DFT results

GeSi₂ (I4₁/amd), under uniaxial strain of -1% in the [100] direction
functional: sX-LDA
calculated smallest direct gap: 0.699 eV

wurtzite AlN (P6₃mc), under uniaxial strain of +2% in the [0001] direction
functional: MEAM (force field)
volume: 10.5 Å³/atom
experiment: unstrained AlN (P63mc): volume 10.43 Å³/atom (diffraction)

ordered In₀.₄Ga₀.₄Al₀.₂As (I4̄m2), (001) in-plane biaxial strain of +0.8%
functional: r2SCANh+SOC
volume: 25.0 Å³/atom

Cu₄Ga₂Y (I4/mmm)
functional: DFT (PBEsol)
calculated band gap: 0.00 eV

SrTiO3 (P21/m)
functional: DFT (PBEsol)
calculated band gap: 3.99 eV
experiment: SrTiO3 (perovskite): band gap 3.2 eV (n-type anode, band-gap light photon energy)

half-Heusler GePtTi, under uniaxial strain of -1% in the [111] direction
functional: rMS-RPBEl
volume: 17.5 Å³/atom

Ag₂Ge₂LaSr (P3̄m1)
functional: DFT (r2SCAN)
formation energy: -0.61 eV/atom

A15 Nb₃Si (Pm3̄n), (001) in-plane biaxial strain of +1%
functional: PBEsol+DMFT
largest lasting moment of a d shell in the paramagnet: 0.162 μB
largest instantaneous moment of a d shell: 1.730 μB
mass enhancement of the quasiparticles: 1.115

IrMoNbRu (Pmmm)
functional: SCAN
formation energy: -0.27 eV/atom

Cd₂PbRb₂Se₄ (C2/m), +3% strain along [010], no Poisson relaxation
functional: DFT (r2SCAN)
energy relative to the unstrained cell: 4.448 meV/atom
uniaxial stress, positive in tension: 1.468 GPa

ordered Zn₀.₅Cd₀.₅Se (P4/mmm)
functional: DFT (r2SCAN)
remark: without LO-TO splitting
highest zone-center phonon: 179 cm-1

CdSiF6 (R-3)
functional: vdW-DF3-opt1
calculated band gap: 4.88 eV